Task: estimate the HSE06 result for tetragonal AlIn3P4 (I-42m).
Answer: calculated min. direct gap 2.05 eV and calculated SOC-corrected band gap 2.01 eV
Measurements on AlIn3P4 (alloy, P63mc) find a band gap of 2.05 eV (nanostructure, 300 K, cathodoluminescence).